Simulation summary

Crystal  Symmetry  Case  Functional  Remark  Result  experiment
Cu2CoSnS4  Fmm2, #42  biaxially strained by -1% in the (001) plane  SCAN  -  magnetic moment 0.00 μB/atom  -
Ba2ZrSnO6  P4/mmm, #123  biaxially strained by +2.4% in the (001) plane  DFT-LDA  -  calculated smallest direct gap 2.719 eV  unstrained BaZr0.5Sn0.5O3 (alloy, Pm-3m): band gap = 4.2 eV (UV-vis diffuse reflectance at room temperature)
6H-SiC  -  P63mc configuration 1 prior to optimization  MACE-MPA-0 (machine-learned potential)  -  volume 10.6 Å³/atom  volume = 10.36 Å³/atom (6-layer polytype, diffraction)
Fe4Pt  R-3m  -  BLYP  doubtful: it includes the strain energy of another functional's geometry  formation energy -0.09 eV/atom  -
Eu2SrPBi  P4/mmm, #123  at the lattice parameters of Ba2SrPBi  DFT (PBE)  -  magnetic moment 2.79 μB/atom  -
Al2NP  R3m  -  MACE-MPA-0+D3(BJ) (machine-learned potential)  -  volume 14.8 Å³/atom  -
Mo2CSi  R-3m, #166  -  PET-OMat-S (machine-learned potential)  -  lowest optical phonon at the zone centre (negative if imaginary) 86.88 cm⁻¹  -
Mn6GaAl  Cmmm, #65  -  PET-OMat-S (machine-learned potential)  -  bulk modulus 126 GPa  -